First-principles data

PaCe2O6 (P-3m1, trigonal) by r2SCAN → light transmittance τv of a 10 nm layer 92 %, spectral width of the indefinite-permittivity range 0.00 eV, mean interband ε″ (800–2500 nm) 0.62
ReCa2KN4 (Pmn2_1, orthorhombic) by HSE06 → calculated Eg 4.0 eV
V6O11 (Cmcm, orthorhombic) by r2SCAN+U → mean Bader atomic volume of vanadium 7.3 Å³, mean Bader atomic volume of oxygen 12.6 Å³
Al16Pt9Ba2 (Immm, orthorhombic) by r2SCAN → optical reflectivity R at 450 nm 42 %, optical reflectivity R at 550 nm 50 %, optical reflectivity R at 633 nm 60 %, optical reflectivity R at 650 nm 61 %
C12H14Cl2Te (P-1, triclinic) by r2SCAN+rVV10 → C 2p orbital occupancy per atom 3.2, H 1s orbital occupancy per atom 0.7, occupied H 1s band center relative to the valence band maximum -4.69 eV, Te 5s orbital occupancy per atom 1.7, occupied Te 5s band center relative to the valence band maximum -10.74 eV, Te 5p orbital occupancy per atom 2.9
C4H12Co2N2O8P2 (P-1, triclinic) by HSE06 → maximum absolute local magnetic moment on Co (atomic-sphere integration) 2.52 μ_B
C9H3N3 (C2/c, monoclinic) by r2SCAN + SOC → VB spin splitting 0.00 meV, k-linear spin-splitting coefficient of the valence band 0.00 eV Å, conduction-band spin splitting 0.00 meV, spin-splitting parameter α of the conduction band 0.00 eV Å
Li2VSiO5 (P4/nmm) by r2SCAN+U → shear modulus of elasticity 67.6 GPa, Young's modulus E 169 GPa, Poisson's ratio σ 0.25, ρ 3.21 g/cm^3, bulk modulus (K) 108 GPa, universal anisotropy 0.51 [experiment: bulk modulus = 99 GPa (single crystal, 295 K, high-pressure single-crystal XRD to 8.5 GPa)]
ZnS2O6F2 (P-3) by r2SCAN+rVV10 → zinc electric field gradient (Vzz) -0.38 ×10²¹ V/m², EFG asymmetry parameter η at the Zn site 0.00, magnitude of the Zn quadrupole coupling constant 1.13 MHz, highest zero-field quadrupole resonance frequency of the Zn nuclei 0.340 MHz, sulfur electric field gradient (Vzz) 7.88 ×10²¹ V/m², EFG asymmetry parameter η at the S site 0.00
GaRhRuMn (F-43m, cubic) by r2SCAN (remark: metallic, and in good metals electrons carry most of the heat) → Pugh's ratio B/G 1.87, longitudinal elastic wave velocity (vl) 5.98 km s⁻¹, transverse speed of sound 3.34 km s⁻¹, average speed of sound 3.72 km s⁻¹, Debye temperature TD 465 K, minimal lattice thermal conductivity (k_min) 1.2 W m⁻¹ K⁻¹
Cs2SrBrCl3 (Immm) by r2SCAN+rVV10 → volume 40 Å³/atom
PtFeMn6 (P4/mmm, tetragonal) by r2SCAN → iron electric field gradient (Vzz) 4.94 ×10²¹ V/m², EFG asymmetry parameter η at the Fe site 0.00
Ca3Au2Ga4 (C2/m) by r2SCAN → optical reflectivity R at 450 nm 60 %, optical reflectivity R at 550 nm 65 %, optical reflectivity R at 633 nm 61 %, optical reflectivity R at 650 nm 61 %
Ba3Ru2OsO9 (R-3m) by r2SCAN → Ru atomic magnetic moment μ(Ru) 0.58 μ_B, Os atomic magnetic moment μ(Os) -0.92 μ_B
Ga4IrNiSc2 (Amm2, orthorhombic) by r2SCAN (remark: metallic, and in good metals electrons carry most of the heat) → Pugh's ratio B/G 2.33, longitudinal elastic wave velocity (vl) 4.98 km s⁻¹, transverse speed of sound 2.60 km s⁻¹, average speed of sound 2.91 km s⁻¹, Debye temperature TD 344 K, minimal lattice thermal conductivity (k_min) 0.89 W m⁻¹ K⁻¹
Ba4SbSe2Br (I4/mmm) by r2SCAN+rVV10 → DOS effective mass md* of the conduction band 0.64 m0, effective density of states in the conduction band at 300 K 1.3e+19 cm^-3, energy of the next conduction band above the lowest one 0.00 eV, hole effective mass mp* 0.43 m0, density-of-states mass md* for holes 0.73 m0, effective DOS Nv (T = 300 K) 1.6e+19 cm^-3
CaPdN (P42/mmc) by r2SCAN → L* 64, a* coordinate in CIELAB color space 7, b* 5, C*ab 9
SrAgScTe3 (Cmcm) by r2SCAN+rVV10 → DOS effective mass md* of the conduction band 0.92 m0, effective density of states in the conduction band at 300 K 2.2e+19 cm^-3, energy of the next conduction band above the lowest one 0.02 eV, hole effective mass mp* 0.39 m0, density-of-states mass md* for holes 0.48 m0, effective DOS Nv (T = 300 K) 8.3e+18 cm^-3
CuRbH2F8 (C2/m, monoclinic) by r2SCAN → electron effective mass m* 9.20 m0
CePbTl2S4 (P2/m, monoclinic) by HSE06 → calculated Eg^dir 1.04 eV, calculated E_gap with SO coupling 0.74 eV, calculated Eg^dir (with SOC) 0.91 eV
AlRu2YC (Cmcm, orthorhombic) by r2SCAN → imaginary part of the interband dielectric function at 0.5 eV 57, imaginary part of the interband dielectric function at 0.75 eV 40, imaginary part of the interband dielectric function at 1 eV 39, imaginary part of the interband dielectric function at 1.25 eV 25, imaginary part of the interband dielectric function at 1.5 eV 20, imaginary part of the interband dielectric function at 2 eV 19
RhAc2K2O7 (R-3c, rhombohedral) by r2SCAN → mh (∥ ab) 5.2 m0, c-axis hole effective mass 2.2 m0
Ga12Au7Ba2 (P-3, trigonal) by r2SCAN → closest Au–Ga contact distance 2.60 Å, closest Ba–Ga contact distance 3.39 Å
Bi2MnHo6 (P-62m, hexagonal) by r2SCAN+rVV10 → volume 28 Å³/atom